Calculated properties

1. tetragonal CsAgCdTe2 in I-4m2: PET-OMat-S+D3(BJ) (machine-learned potential) C44 4.97 GPa, Hill-averaged Poisson ratio 0.349, polycrystalline P-wave velocity 2.358 km s⁻¹, vt (polycrystal) 1.134 km s⁻¹, θD from elastic constants 118.5 K
2. tetragonal NbWV2Ge2 in P4mm: DFT-r2SCAN volume per atom 14.9 A^3/atom
3. Sr4TeSe3 in R-3m: DFT-r2SCAN average electron effective mass 0.38 m_0
4. cubic perovskite strontium metasilicate: DFT-r2SCAN volume per atom 9.8 A^3/atom [measured: SrSiO3 (C2/c): volume 14.92 Å³/atom (293 K, diffraction)]
5. cubic TaAlPt4 in F-43m: DFT-r2SCAN formation energy per atom -0.22 eV atom⁻¹
6. monoclinic Zr2CoSi2 in C2/m, -1% uniaxial strain along [100]: DFT-r2SCAN min. optical phonon freq. at Γ (imag. as negative) 125.1 cm-1
7. La4PtIn3 in Pmm2, on the lattice of La4NiIn3: HSE12s DOS within ~0.2 eV of EF 0.685 states/eV per atom
8. monoclinic Cs2AuCuSe2 in C2/m: DFT (LDA) average electron effective mass 0.30 m_0
9. tetragonal LaNiO2 in P4/mmm, -2% biaxial strain in the (100) plane: LDA (VWN) DOS within ~0.2 eV of EF 0.309 states/eV per atom, average vF 4.872 10⁵ m/s, maximum atom-resolved spin moment 0.000 μB
10. monoclinic Li2In2Se3Te in C2: DFT-r2SCAN directionally averaged hole effective mass (harmonic mean) 0.469 m_0
11. In5As2Sb3 in Imm2: DFT-PBEsol Voigt–Reuss–Hill shear modulus 22.59 GPa, Young's modulus (Voigt–Reuss–Hill average) 58.40 GPa, Hill-averaged Poisson ratio 0.292, Vickers hardness predicted by an empirical model 3.411 GPa, polycrystalline P-wave velocity 3.688 km s⁻¹, vt (polycrystal) 1.997 km s⁻¹
12. trigonal InSiS3 in P-31m, +0.5% biaxial strain in the (0001) plane: HSE06+D3 volume per atom 22.4 A^3/atom
13. YScO3 in Imma: DFT-HSE06 (remark: without LO-TO splitting) highest Γ-point phonon frequency 708 cm-1
14. tetragonal Cu2CdTiS4 in I-42m: r2SCAN50 computed energy gap 4.56 eV
15. tetragonal HfRu2Si2 in I4/mmm: DFT-PBEsol volume per atom 15.2 A^3/atom
16. tetragonal tungsten(VI) sulfide in P4/ncc: HISS Γ-point frequency of the computational cell's topmost phonon branch 588.4 cm-1
17. cubic Rh2ZnAl in Fm-3m, +2% uniaxial strain along [001]: DFT-HSE06 min. optical phonon freq. at Γ (imag. as negative) 194.6 cm-1
18. monoclinic MnRuAs4 in P2/m: DFT-PBEsol formation energy per atom -0.33 eV atom⁻¹
19. cubic ZrCuIn in F-43m: DFT (LDA) (remark: without LO-TO splitting) highest Γ-point phonon frequency 224 cm-1
20. rhombohedral barium metatitanate, +0.5% uniaxial strain along [11-20]: evGW0@r2SCAN computed energy gap 4.29 eV [measured: unstrained BaTiO3 (P4mm): band gap 3.3 eV]
21. rhombohedral WTe3Se8 in R-3m, at 4 GPa: rev-vdW-DF2 (remark: without LO-TO splitting) highest Γ-point phonon frequency 215 cm-1
22. BaY2S2Se2 in Cccm: MACE-MPA-0 (machine-learned potential) volume per atom 32.2 A^3/atom
23. tetragonal Ti5Ru in P4/mmm: PET-OMat-S (machine-learned potential) (remark: without LO-TO splitting) highest Γ-point phonon frequency 298 cm-1
24. SrRuIrS6 in P312: MGGAC DOS within ~0.2 eV of EF 0.562 states/eV per atom
25. CuAl2-type Ta2Ni, +3% biaxial strain in the (001) plane: r2SCAN+SOC DOS within ~0.2 eV of EF 0.855 states/eV per atom, strain-induced change in total energy 36.66 meV atom⁻¹, mean biaxial stress (tension positive) 12.01 GPa
26. MgPt2In in P4/mmm: DFT-PBEsol (remark: doubtful) average vF 9.521 10⁵ m/s
27. CsAg2Cl2I in P21/m: vdW-DF-cx formation energy per atom -1.16 eV atom⁻¹
28. Co2NiSn4 in R-3m: MACE-MPA-0 (machine-learned potential) formation energy per atom -0.07 eV atom⁻¹
29. trigonal Rb2NaTa3O9 in P-3m1: DFT-r2SCAN average electron effective mass 0.42 m_0
30. SnGe in Pmma, at 2 GPa: DFT-r2SCAN longest center-to-vertex distance in the Sn coordination polyhedron 2.756 Å, dilatation ΔV/V -3.393 %
31. trigonal In2Al2PSb3 in P3m1: r2SCANh computed minimum vertical band gap 0.430 eV
32. ScAgCuIn in F-43m, -2% biaxial strain in the (001) plane: DFT-HSE06 volume per atom 17.8 A^3/atom